When the hafnium titanium oxide HfTi3O8 (Immm) is calculated with GLLB-SC (remark: doubtful), the mean electron mass is 1.33 m_e.
When the Fe-Co-Ni-Ag compound FeCo2Ni4Ag (Pmm2) is calculated with DFT-PBEsol, the density is 9.529 g/cm³, the mean distance to the nearest neighbour is 2.457 Å, the lattice constant a is 3.568 Å, the lattice constant b is 3.601 Å, the lattice constant c is 7.004 Å and the mean distance from the Ag site to its 12 nearest neighbours is 2.559 Å.
When the cadmium gallium tin antimonide CdGa2SnSb4 (Cm) is calculated with DFT-PBEsol, the mean distance from the Ga site to its 4 nearest neighbours is 2.685 Å.
We ran DFT (LDA) on marcasite FeTe2 (Pnnm) and found that its volume is 20 Å³/atom. Measurements on it find a volume of 21.44 Å³/atom (diffraction).
We ran rSCAN on the hafnium titanium nitride HfTiN2 (P-6m2) and found that its density of states within about 0.2 eV of the Fermi level is 0.270 states/eV per atom and its mean Fermi velocity is 4.108 10⁵ m/s.
When Ga3AlO6 (Cm) (+1.5% shear strain between [100] and [010]) is calculated with DFT-PBEsol, the mean distance to the nearest neighbour is 1.857 Å, the shortest distance from O to its first shell of neighbours is 1.834 Å and the longest distance from O to its first shell of neighbours is 2.075 Å.
We ran PET-OMat-S (machine-learned potential) on PbGe7 (Pmm2) (+3% shear strain between [100] and [010]) and found that its energy relative to the unstrained cell is 1.678 meV/atom and its shear stress is 0.670 GPa.
We ran PET-MAD-S 1.6 (machine-learned potential) on Mg6CdZnO8 (P4/mmm) (+1.5% biaxial strain in the (001) plane) and found that its volume is 10 Å³/atom.
We ran GW (G0W0@PBE) on BaBr2Na4S2 (P4/mmm) and found that its calculated smallest direct gap is 3.927 eV.
When anatase titania (+2% biaxial strain in (001), no Poisson relaxation) is calculated with GFN1-xTB (tight binding), the lowest optical phonon at the zone centre (negative if imaginary) is -112.6 cm⁻¹.
We ran DFT-PBEsol on the indium gallium aluminum phosphide InGa3Al2P6 (P-4m2) (under biaxial strain of -2% in the (110) plane) (remark: without LO-TO splitting) and found that its top optical phonon is 462 cm-1.
When As2Ga3P (Imm2) (ε = -2.25% along [001], all other strain components zero) is calculated with DFT-PBE, the mean distance to the nearest neighbour is 2.403 Å, the shortest distance from As to its first shell of neighbours is 2.455 Å and the longest distance from As to its first shell of neighbours is 2.467 Å.